| crystal | symmetry | system | lab value | functional | remark | result |
|---|---|---|---|---|---|---|
| monoclinic LaScSi2O7 | C2, no. 5 | - | - | DFT (r2SCAN) | - | d_min(O–first shell) 1.615 angstrom; longest center-to-vertex distance in the O coordination polyhedron 1.671 angstrom |
| TeMoO6 | P4mm | - | - | DFT (PBEsol) | - | lowest q = 0 optical phonon frequency ν_opt (minus sign if imaginary) -105.4 1/cm |
| cubic Ni2PdSn | Fm-3m, no. 225 | - | - | DFT-LDA | - | density of electronic states g(E) within roughly 0.2 eV on either side of the Fermi level 0.553 states/eV per atom; average vF 6.023 10⁵ m/s; elastic constant C11 196.8 GPa; elastic constant C12 203.8 GPa; elastic constant C44 103.9 GPa |
| orthorhombic FeGe2 | Fmmm, no. 69 | - | FeGe2 (I4/mcm): band gap 0 eV (metallic, no gap) | PW91 | - | calculated bandgap 0.00 eV |
| hexagonal Pt2Sb3 | P63/mmc, no. 194 | - | - | DFT (r2SCAN) | doubtful: it includes the strain energy of another functional's geometry | formation energy from the elements -0.29 eV/atom |
| full-Heusler MnRu2Si | - | - | - | DFT (PBE) | - | density of electronic states g(E) within roughly 0.2 eV on either side of the Fermi level 0.575 states/eV per atom; average vF 2.977 10⁵ m/s; near-EF spin polarization 95.68 %; maximum local spin moment 2.835 Bohr magnetons |
| hexagonal Ga2NP | P-6m2, no. 187 | on the lattice of Al2NP | - | vdW-DF-cx | doubtful | density of electronic states g(E) within roughly 0.2 eV on either side of the Fermi level 0.087 states/eV per atom |
| monoclinic Ba2LaNbO6 | C2/m, no. 12 | - | volume 16.10 Å³/atom (diffraction) | PET-OMat-S (machine-learned potential) | - | mean atomic volume 16.7 A^3/atom |
| HfSi2N4 | P21/m | - | - | DFT (r2SCAN) | - | mean bond length between the Hf site and its 4 nearest neighbours 2.032 angstrom |
| monoclinic Ni4Hg3Sn3 | P2/m, no. 10 | -1.5% biaxial strain in the (001) plane | - | DFT-LDA | - | mean atomic volume 16.8 A^3/atom |
| cubic ScN | - | +0.8% biaxial strain in the (001) plane | unstrained ScN (Fm-3m): volume 11.46 Å³/atom (diffraction) | SCAN | - | mean atomic volume 11.5 A^3/atom |
| rock-salt ScS | Fm-3m, no. 225 | - | formation enthalpy -413 kJ/mol, or -2.14 eV/atom (NaCl type, 298 K) | DFT (PBE) | - | formation energy from the elements -1.87 eV/atom |
| SiGe | I-4m2 | - | - | DFT (PBEsol) | - | formation energy from the elements 0.22 eV/atom |
| trigonal Ga3AlIn2N6 | P31m, no. 157 | - | - | PET-OMat-S+D3(BJ) (machine-learned potential) | - | mean atomic volume 12.6 A^3/atom |
| rokühnite (H4FeO2Cl2) | - | - | - | PBE+U | - | maximum local spin moment 3.611 Bohr magnetons |
| orthorhombic Pb3ZrTi2O9 | Pmm2, no. 25 | - | - | BLYP | - | calculated bandgap 2.17 eV |